DFT results

Compound	Symmetry	Theory	Result	measured
Dy5As4S	I4/m	r²SCAN	bulk modulus K 88 GPa	-
BaSrZnWO6	F-43m	HSE06	computed minimum direct band gap 4.65 eV; ρ 7.29 g/cm3; energy above the convex hull of competing phases 16 meV/atom	BaSrZnWO6 (Fm-3m): band gap 3.5 eV (powder, 295 K, diffuse reflectance)